Computed values

G0W0 with spin-orbit coupling run on In2TeSe in P-6m2, no. 187 finished: calculated Eg = 0.80 eV
HSE06 run on GaAl3N4 in Pm finished: calculated Eg = 4.93 eV [expt.: Al0.75Ga0.25N (alloy, wurtzite, P63mc): band gap = 5.25 eV (film, 300 K, deep-UV photoluminescence)]
HSE06 run on Mg5SeS4 in I4/m finished: calculated Eg = 3.56 eV
r²SCAN+rVV10 run on CaZn2P2 in P-3m1, no. 164 finished: calculated Eg = 1.07 eV
HSE06 run on Ca3AlAs3 in Pnma, no. 62 finished: calculated Eg = 1.35 eV
HSE06+D3 run on Ga2BiAs in I-42d, no. 122 finished: calculated Eg = 0.15 eV
r²SCAN+rVV10 run on Ba2CuSn3 in Fmmm finished: calculated Eg = 0.00 eV
HSE06 run on LiGe3SbTe5 in R3m, no. 160 finished: calculated Eg = 1.02 eV
r²SCANh run on La3SbO3 in C2/m, no. 12 finished: calculated Eg = 1.44 eV
HSE06 run on orthorhombic BaSi2 in Pnma finished: calculated Eg = 1.28 eV [expt.: band gap = 1.3 eV]
HSE06 run on Ba2ThS4 in Pbam, no. 55 finished: calculated Eg = 3.38 eV
G0W0 with spin-orbit coupling run on Mg4HgS5 in R-3m, no. 166 finished: calculated Eg = 2.07 eV
HSE06 run on Ba3Ge2B6O16 in P-1, no. 2 finished: calculated Eg = 6.25 eV
HSE06 run on BaSr2O3 in P-3m1 finished: calculated Eg = 4.17 eV
G0W0 with spin-orbit coupling run on Ag3InGa2Se6 in I-4, no. 82 finished: calculated Eg = 1.24 eV
r²SCAN+rVV10 run on BiInO2 in P21/m, no. 11 finished: calculated Eg = 0.00 eV
r²SCAN+rVV10 run on BiScIn2S6 in P21/m, no. 11, no spin finished: calculated Eg = 1.82 eV
HSE06 run on InGa7Bi8 in F-43m finished: calculated Eg = 0.00 eV
HSE06 run on AuAlTe2 in Ibam, no. 72 finished: calculated Eg = 1.41 eV
HSE06 run on PtSe in P42/mmc, no. 131 finished: calculated Eg = 0.93 eV
HSE06 run on Mg3Sb2 in P-3m1 finished: calculated Eg = 0.62 eV [expt.: band gap = 0.82 eV (α, 298 K)]
TASK run on K2LiInAs2 in Cmce finished: calculated Eg = 2.21 eV
HSE06 run on PbAs2O6 in P-31m, no. 162 finished: calculated Eg = 3.86 eV
r²SCAN+rVV10 run on zircon-type ThSiO4 finished: calculated Eg = 5.61 eV
r²SCANh run on Cu2CdO4 in I41/a, no. 88 finished: calculated Eg = 1.43 eV
DD-RSH-CAM run on scheelite-type NaNdMo2O8 (remark: 4f levels left out) finished: calculated Eg = 6.37 eV
HSE06 run on BeCdSn2P4 in I-4, no. 82 finished: calculated Eg = 1.61 eV
r2SCAN run on FeCo2B in Pnma, no. 62 finished: calculated Eg = 0.00 eV
r2SCAN run on Tb4N3 in I4/mmm (remark: 4f levels left out) finished: calculated Eg = 0.00 eV
HSE06 with spin-orbit coupling run on GeF2 in P212121, no. 19 finished: calculated Eg = 5.15 eV
r2SCAN run on Hf4ZrC4 in C2/m finished: calculated Eg = 0.00 eV
HSE06 run on Sc4Te5Se in C2/m, no. 12 finished: calculated Eg = 0.00 eV